{"compound": "ZrSiO4 (zirconium orthosilicate)", "space_group": "C2", "method": "MACE-MPA-0 (machine-learned potential)", "V/N [Å3/atom]": 24.0, "lab value": "ZrSiO4 (I41/amd): volume 10.95 Å³/atom (diffraction)"}
{"compound": "h-ScN", "space_group": "P63/mmc", "system": "O substituting for N, 1 in 16", "method": "SevenNet-l3i5 (machine-learned potential)", "energy of substitution [eV]": -3.16}
{"compound": "Zn2Mg2Si4P5N3", "space_group": "P1", "method": "SevenNet-l3i5 (machine-learned potential)", "ΔH_mix relative to MgZnSi2N4 (P21) and MgZnSi2P4 (P21) [meV per atom]": 120.3}
{"compound": "Pt2SSe3", "space_group": "P3m1", "system": "antimony dopant on a selenium site (Sb_{Se}) (site 1 of 3), 1 out of 12", "method": "LDA", "remark": "doubtful: it includes the strain energy of another functional's geometry", "energy of substitution [eV]": 0.27}
{"compound": "Zr2HfN3", "space_group": "P-3m1", "system": "(10-10) surface, slab thickness = 8.3 Å", "method": "vdW-DF-C09", "WF [eV]": 3.37}
{"compound": "Nb2LiKO6", "space_group": "R3", "method": "SevenNet-0 (machine-learned potential)", "elastic constant C11 [GPa]": 93.58, "elastic constant C12 [GPa]": 53.94, "elastic constant C13 [GPa]": 25.27, "elastic constant C33 [GPa]": 156.7, "elastic constant C44 [GPa]": -97.73, "ω_max(Γ) of the simulation cell [1/cm]": 873.6}
{"compound": "Ag2S", "space_group": "Cmcm", "system": "(010) surface, 10.4 Å film", "method": "PBEsol", "ionization energy [eV]": 5.74}
{"compound": "Ti4CN3", "space_group": "Pm-3m", "system": "niobium dopant on a titanium site (Nb_{Ti}) (next to 6 N), 6.25% Nb substitution", "method": "PBEsol", "cell length a [Å]": 4.238, "mean dopant-site bond length (CN = 6) [Å]": 2.158, "ΔV_atom/V_atom [%]": 0.823}
{"compound": "Al2AsSb", "space_group": "P3m1", "system": "(11-20) surface, 8.4 Å film", "method": "PBEsol", "calculated band-gap energy [eV]": 1.27}
{"compound": "GaAlInScN4", "space_group": "P2/m", "method": "r2SCAN", "remark": "doubtful: it includes the strain energy of another functional's geometry", "ΔHf [eV per atom]": -0.83}
{"compound": "MgO (magnesia)", "system": "(001) surface, slab thickness = 12.5 Å", "method": "HSE06@PBE", "electron affinity [eV]": 1.22, "lab value": "MgO (Fm-3m): electron affinity 0.85 eV"}
{"compound": "CrTaO4", "space_group": "Cmmm", "system": "(010) surface, 6.6 Å film", "method": "PBEsol", "electron affinity [eV]": 4.50}